Calculated properties

[SCAN] α-pentatantalum trisilicide: density of states within about 0.4 eV of the Fermi energy = 0.353 states/eV per atom
[B3LYP] Li₄Sr₄AsP₃ (Pm) (remark: doubtful: it includes the strain energy of another functional's geometry): LiSrAs–LiSrP mixing energy (Pnma endmembers as reference) = 2.122 meV per atom
[LDA] ScCuB (Cmcm), (100) surface, 5.1 Å thick film: E_vac − E_F = 4.35 eV
[OFR2] Ti₄NbMo₃C₄ (R3m), neutral niobium on the molybdenum site (Nb(Mo)), 24-atom host supercell: density of states within about 0.4 eV of the Fermi energy = 0.777 states/eV per atom
[HSE06] NaCdSbS3 (C2/c), neutral S vacancy (6-fold site), 24-atom cell, from the pure elements (remark: doubtful: it includes the strain energy of another functional's geometry): ΔE_f = 2.09 eV
[GGA-PBEsol] YbPdCu4 (F-43m), Ni substituting for Cu, 1 in 16: energy of substitution = -0.04 eV
[HSE12s+SOC] ThC (thorium monocarbide), slab cut parallel to the (001) plane, ~8 Å thick, outermost Th replaced by Nb: calculated band gap E_g = 0.00 eV
[r²SCAN+SOC] Na₃TaS₄ (sodium tetrathiotantalate) (I4̄2m), (100) surface, 12.3 Å thick film (remark: doubtful: it includes the strain energy of another functional's geometry): γ_surf = 0.40 J m-2
[LDA] Pb2CdS3 (Imm2), (100) surface, 4.2 Å film: CBM depth below vacuum = 3.60 eV
[GGA-PBEsol] La₅NO₂S₄ (P1̄), germanium at the nitrogen position (Ge(N)), 1/4 substitution: net magnetic moment of the simulation cell (spin only) = 1 μ_B, maximum site-projected spin moment = 0.322 μ_B
[r²SCAN] Rb₂ScSbTe₄ (P2/m): bulk modulus = 30 GPa
[r²SCAN] stannite Cu₂HgSnSe₄: unit-cell parameter a = 5.872 angstrom, c lattice constant = 11.47 angstrom [lab value: a = 5.83 Å]
[r²SCAN+D3(BJ)] HfPtSe₂Te₂ (Cm), two-dimensional structure, 2 ML (remark: doubtful): CBM depth below vacuum = 4.90 eV
[DD-r²SCANH] ScBi₃O₆ (P2₁/c), neutral oxygen vacancy (V(O)) (site 1 of 3), 40-atom host supercell: calculated width of the largest electronic gap close to E_F = 2.623 eV, calculated energy gap between occupied and unoccupied states = 2.623 eV
[MS0] Ta₂VFe (Fm3̄m): density of states within about 0.2 eV of the Fermi energy = 1.024 states/eV per atom, mean Fermi speed = 2.894 10⁵ m/s
[SevenNet-l3i5 (machine-learned potential)] SmAsTe (Pnma): volume = 26.7 A^3/atom [lab value: volume 25.89 Å³/atom (293 K, diffraction)]
[DD-RSH-CAM] Na2O (P42/mnm): calculated band gap E_g = 3.73 eV
[GGA-PBEsol] Ti₂VN₃ (P2₁/m), (010) surface, 4.4 Å thick film: γ_surf = 2.92 J m-2
[LDA] MgCd₂Se₃ (P3̄m1), (101̄0) surface, 3.4 Å thick film: E_vac − E_VBM = 5.49 eV
[HSE06] Ta₂WC₃ (I4/mmm) (remark: doubtful: it includes the strain energy of another functional's geometry): heat of formation = -0.39 eV per atom
[r²SCAN] Zn₁₂In (C2/m): density of states within about 0.4 eV of the Fermi energy = 0.316 states/eV per atom
[HSE06] Mg₅Pt₆Al (Immm), iron at the platinum position (Fe(Pt)) (13-fold site), 1/12 substitution (remark: doubtful: it includes the strain energy of another functional's geometry): energy of substitution = 2.24 eV
[GGA-PBEsol] α-uranyl oxide (P3̄m1), (101̄0) surface, 13.0 Å thick film: CBM depth below vacuum = 5.62 eV
[HSE06] Cd₂Zn₂Se₃Te (C2): calculated width of the largest electronic gap close to E_F = 1.717 eV, calculated energy gap between occupied and unoccupied states = 1.717 eV
[vdW-DF2] La₂Pd₂PAsO₂ (P4mm), silicon at the arsenic position (Si(As)), 1/4 substitution: density of states within about 0.4 eV of the Fermi energy = 0.391 states/eV per atom
[r²SCAN+D3(BJ)] Na₄UO₅ (I4/m), (001) surface, 9.2 Å thick film (remark: doubtful: it includes the strain energy of another functional's geometry): γ_surf = 0.79 J m-2
[OFR2] TiNbMoGa (P4mm), germanium at the gallium position (Ge(Ga)), 1/8 substitution (remark: doubtful: it includes the strain energy of another functional's geometry): energy of substitution = -0.09 eV
[r²SCAN] Ta3Al2 (P4/mbm), (100) surface, 17.3 Å film: γ_surf = 2.88 J m-2
[GGA-PBEsol] BeCd₃Te₄ (I4̄2m): heat of formation = -0.36 eV per atom
[PET-MAD-S 1.6 (machine-learned potential)] AgCuIn₂Te₃S (Cm): arithmetic mean of the Voigt and Reuss shear moduli = 17.12 GPa, Young's modulus (Voigt–Reuss–Hill average) = 45.87 GPa, highest Γ-point phonon frequency of the simulation cell = 282.5 cm⁻¹, AgCuIn₂S₄–AgCuIn₂Te₄ mixing energy (I4̄2m endmembers as reference) = 15.84 meV per atom, Poisson's ratio from the Hill-averaged bulk and shear moduli = 0.340, longitudinal sound speed in the polycrystalline material = 3.505 km s⁻¹
[r²SCAN] Ti5GeSb2 (I4/mcm), (101) surface, 9.2 Å film: γ_surf = 1.53 J m-2
[r²SCAN] RaAgPoF (P4/nmm), (100) surface, 9.4 Å thick film: γ_surf = 0.35 J m-2